DFT results

Crystal, Space group, System, Functional, Remark, Result, measured
La2CuSi, No. 123, -, PBEsol, -, density of states within about 0.2 eV of the Fermi level 0.764 states/eV per atom; mean Fermi velocity 3.407 10⁵ m/s, -
KSrCO3F, No. 187, ε_biax = -1% in the (0001) plane, GLLB-SC, -, theoretical band gap 8.8 eV, "unstrained KSrCO3F (P-6m2): optical gap 6.36 eV (single crystal, UV transmission cut-off wavelength)"
Fe4CoNi3, No. 139, under uniaxial strain of +3% in the [001] direction, r²SCAN, -, net magnetic moment 1.8 μB per atom, -
SnSiS4, No. 42, -, MACE-MPA-0 (machine-learned potential), -, bulk modulus 16 GPa, -
rock salt lead selenide, No. 225, ε_biax = +1% in the (001) plane, revTPSS, without LO-TO splitting, highest zone-center phonon frequency 60 cm⁻¹, "unstrained PbSe (NaCl type, Fm-3m): zone-centre TO phonon 44 cm⁻¹ (77 K)"
Ga4PAs3, No. 160, -, GFN1-xTB (tight binding), -, volume 24 Å³ per atom, -
face-centered cubic aluminum, -, -, PBE, -, density of states within about 0.2 eV of the Fermi level 0.396 states/eV per atom; mean Fermi velocity 15.07 10⁵ m/s, -
Li2MnSiO4 (lithium manganese silicate), No. 42, ε_biax = +0.5% in the (100) plane, PBEsol, -, "largest spin moment on one atom 4.338 μB; energy relative to the unstrained cell 0.169 meV/atom; mean in-plane stress, positive in tension 0.883 GPa", -
Sc3YAl2N6, No. 8, -, r²SCAN, -, mean electron effective mass 0.67 electron masses, -
MnFePd3Ni3, No. 115, ε_biax = -1% in the (001) plane, PBEsol, -, "density of states within about 0.2 eV of the Fermi level 0.684 states/eV per atom; spin polarisation near the Fermi level -39.09 %; largest spin moment on one atom 3.647 μB; energy relative to the unstrained cell 2.096 meV/atom; mean in-plane stress, positive in tension -2.599 GPa", -
EuPt6Ga2Al4, No. 71, -, PBE+U, -, formation energy -0.8 eV per atom, -
IrCo2Ag, No. 123, lattice fixed to that of TaCo2Ag, LDA (VWN), -, density of states within about 0.2 eV of the Fermi level 1.536 states/eV per atom; mean Fermi velocity 2.359 10⁵ m/s; spin polarisation near the Fermi level -67.81 %; largest spin moment on one atom 1.814 μB, -